First-principles data

HSE06 gives post-aragonite CaCO3 (space group Pmmn) (at 4 GPa) a calculated band gap of 6.32 eV.

PBEsol+DMFT gives In₂CuCo₃ (space group P3m1, no. 156) (at 4.5 GPa) a largest lasting moment of a d shell in the paramagnet of 0.944 μB, a largest instantaneous moment of a d shell of 1.603 μB and a mass enhancement of the quasiparticles of 2.482.

mBEEF predicts that Ge2BiSbTe6 (space group Cm) has a calculated band gap of 0.00 eV.

r2SCAN gives Ag₃NaFr₄S₄ (space group C2/m, no. 12) (at 2 GPa) a volume of 32.3 Å³ per atom.

PET-OMAD-S (machine-learned potential) predicts that Cu₄AgRu₂ (space group R3m, no. 160) (+2.25% equibiaxial strain in (0001), other strain components zero) has an energy relative to the unstrained cell of 17.76 meV/atom and a mean in-plane stress, positive in tension of 9.239 GPa.

MS-B86bl gives PdUAs₂ (space group P4/nmm, no. 129) (remark: doubtful: it includes the strain energy of another functional's geometry) a formation energy of -0.61 eV per atom.

HSE06+D3 predicts that C₂₀H₂₈Se₄ (space group P1̄, no. 2) has a density of 1.864 g/cm³, a mean distance to the nearest neighbour of 1.198 Å, a lattice constant a of 5.997 Å, a lattice constant b of 6.736 Å, a lattice constant c of 13.39 Å and a mean distance from the Se site to its 2 nearest neighbours of 1.889 Å.

r2SCAN gives V₄Ti₃Nb₂ (space group P3̄m1, no. 164) (biaxially strained by +2% in the (0001) plane) a density of states within about 0.2 eV of the Fermi level of 1.090 states/eV per atom, an energy relative to the unstrained cell of 6.656 meV/atom and a mean in-plane stress, positive in tension of 3.546 GPa.

In the lab, C20H10N2 (P-1) at ambient pressure shows a volume of 10.24 Å³/atom (100 K, diffraction). PET-OMAD-S+D3(BJ) (machine-learned potential) gives C20H10N2 (space group P-1) (at 1.5 GPa) a volume of 8.8 Å³ per atom.

r2SCAN gives ZnCo₃Re₂ (space group P3̄m1, no. 164) a volume of 12.5 Å³ per atom.

r2SCAN gives ZnHgBe₂S₄ (space group Cm, no. 8) an electron effective mass of 0.24 electron masses.

PBEsol predicts that MnAgO₂ (space group P1̄, no. 2) has an elastic Debye temperature of 334.3 K.

PET-OMat-S (machine-learned potential) gives Al₂SSe₂ (space group Immm, no. 71) a bulk modulus of 60 GPa.

r²SCAN+SOC gives InB₂NSb₂ (space group P3m1, no. 156) a density of states within about 0.2 eV of the Fermi level of 0.070 states/eV per atom.

r²SCAN+D3(BJ) predicts that C₄H₃BrN₂ (space group P2₁/c, no. 14) (at 1 GPa) has a lowest optical phonon at the zone centre (negative if imaginary) of 27.68 cm⁻¹.

PET-OMat-S (machine-learned potential) gives SnCuNa₂Cl₆ (space group R3, no. 146) a volume of 24.7 Å³ per atom.